Formula	Symmetry	Case	Method	Remark	Highest phonon wavenumber at q = 0 (without LO–TO splitting) [cm-1]	experiment
rock-salt ZrC	Fm-3m	-	PBEsol	without LO-TO splitting	442	zone-centre TO phonon = 13 THz (zone-centre optical mode, TO and LO not distinguished)
tetragonal ScZn<sub>4</sub>	I4/mmm	-	PET-MAD-S 1.6 (machine-learned potential)	without LO-TO splitting	275	-
L10 PtPd	P4/mmm	-	PET-OMat-S (machine-learned potential)	without LO-TO splitting	200	-
K3TaO8	I-42m	-	PBEsol	without LO-TO splitting	900	highest zone-centre phonon = 833 cm⁻¹ (powder, room-temperature Raman)
monoclinic Cd<sub>6</sub>Se<sub>3</sub>TeS<sub>2</sub>	P2	-	Stillinger-Weber (force field)	without LO-TO splitting	317	-
trigonal Hg<sub>6</sub>SeS<sub>2</sub>Te<sub>3</sub>	P31m	-	PBEsol	without LO-TO splitting	249	-
monoclinic HfPtS<sub>4</sub>	P2/m	ε<sub>biax</sub> = +1% in the (100) plane	vdW-DF-C09	without LO-TO splitting	347	-
tetragonal GeO<sub>2</sub>	I4<sub>1</sub>/amd	-	PBEsol	without LO-TO splitting	797	GeO2 (rutile, P42/mnm): highest zone-centre phonon = 870 cm⁻¹ (single crystal, nonpolarized backscattering Raman)